First-principles data

beryllium zinc tin arsenide (BeZnSn2As4) [I-4, tetragonal] / hybrid DFT (HSE06) / energy of formation: -0.24 eV/atom
BaAgGe [P63/mmc], spin-orbit: if heavy / anisotropic Eliashberg theory in r2SCAN / superconducting temperature by anisotropic Eliashberg theory in r2SCAN, with any correction for spin-orbit coupling: 1.2 K
hafnium telluride (Hf2Te) [C2/m, monoclinic] / r2SCAN+rVV10 / shear modulus: 44 GPa / Young's modulus: 113 GPa
samarium dysprosium germanide (Sm2Dy3Ge4) [P2_1/c, monoclinic], (100) face / DFT (r2SCAN) / work function: 4.51 eV
pyrochlore Sc2Ge2O7 / r2SCAN0 (remark: without LO-TO splitting) / top optical phonon: 883 cm-1
Au2GeF8 [P-1, triclinic] / r2SCAN+rVV10 / lattice thermal conductivity in its best direction at 300 K by the Boltzmann equation in r2SCAN: 3.26 W/(m K)
Ca3Sc2Ge3O12 garnet / DFT (r2SCAN) / volume: 12.2 Å³/atom; vs measured: volume 12.24 Å³/atom (diffraction)
intermetallic HfCrAl [Amm2, orthorhombic] / DFT (r2SCAN) / shear modulus: 82 GPa / Young's modulus: 198 GPa
Ba3Zr2O7 [I4/mmm] / r2SCAN+rVV10 / largest acousto-optic figure of merit for longitudinal sound: 1.15 10⁻¹⁵ s³/kg / largest Brillouin figure n⁷p²/ρv: 44.8 10⁻⁹ m² s/kg / change of the mean refractive index with pressure: 1.49 10⁻³ per GPa / largest stress-optic coefficient: 3.49 per TPa
intermetallic NiZnAl4 [I4/mcm, tetragonal], spin-orbit: if heavy / anisotropic Eliashberg theory in r2SCAN / superconducting temperature by anisotropic Eliashberg theory in r2SCAN, with any correction for spin-orbit coupling: 0.3 K
spinel ZnIn2O4, gap: own, wavelength: 589, thickness: 500 / r2SCAN+rVV10 with independent particles and r2SCAN+rVV10's gap, at long wavelengths / long-wave refractive index by independent particles: 2.06 / long-wave birefringence by independent particles: 0.000
HgSn3SbAs [P2_1/m, monoclinic] / r2SCAN+rVV10, harmonic / lowest phonon among the waves that double the cell (negative if imaginary) by r2SCAN: 19 cm⁻¹ / highest phonon at Γ without the LO shift by r2SCAN: 144 cm⁻¹ / lowest optical phonon at Γ (negative if imaginary) by r2SCAN: 22 cm⁻¹ / mean phonon frequency by r2SCAN: 86 cm⁻¹ / zero-point energy by r2SCAN: 16.0 meV per atom / ratio of the lowest phonon gap's upper edge to its lower (1 if there is no gap) by r2SCAN: 1